Task: estimate the PBE result for V11Ga2Al3 (space group P-4m2).
Answer: energy of formation -0.18 eV per atom

Task: estimate the PBE result for simple hexagonal Si (space group P6/mmm).
Answer: volume 15.1 Å³ per atom
Measurements on Si (Fd-3m) find a volume of 20.02 Å³/atom (298 K, diffraction).

Task: estimate the optB86b-vdW result for SbTeI (space group C2/m).
Answer: density 5.90 g/cm³ and energy above competing phases 8 meV/atom
Experiment gives SbTeI (orthorhombic) a density of 5.96 g/cm³ (X-ray density).

Task: estimate the PBE result for NaGd$_2$F$_7$ (space group C2).
Answer: energy of formation -3.76 eV per atom

Task: estimate the HSE06 result for RbTlBr$_3$ (space group P2$_1$/c).
Answer: computed band gap 2.33 eV

Q: What does r²SCAN give for Ca$_6$BiO$_8$ (space group Fm$\bar{3}$m) (remark: the magnetic order is undecided)?
A: The largest atomic moment is 0.05 μB, the magnetisation is 0.02 T, the size of the spin polarisation at Fermi level is 32 % and the lead of parallel spins over the best other order is 1 meV per magnetic atom.

Task: estimate the r²SCANh result for ramsdellite-type TiO$_2$.
Answer: energy of formation -3.31 eV per atom
As measured, TiO2 (rutile, P42/mnm) has a formation enthalpy of -218 kcal/mol (298 K).

Task: estimate the r²SCAN result for LiFe$_3$O$_5$ (space group P1).
Answer: energy of formation -1.70 eV per atom

Q: What does r²SCAN give for PaF$_4$ (space group P2$_1$3)?
A: The net moment is 0.20 μB per atom.

Q: What does r²SCAN+U give for Ba$_2$NiIrO$_6$ (space group Fm$\bar{3}$m)?
A: The largest atomic moment is 1.76 μB and the lead of parallel spins over the best other order is 4 meV per magnetic atom.

Q: What does r²SCAN give for CsH (space group Ibam)?
A: The volume is 41.0 Å³ per atom.
Experimentally, CsH (Fm-3m) has a volume of 32.40 Å³/atom (diffraction).

Q: What does r²SCAN give for Na$_2$CdSe$_2$ (space group Pbcn)?
A: The density is 3.90 g/cm³, the energy above competing phases is 27 meV/atom and the cohesive energy is 2.72 eV/atom.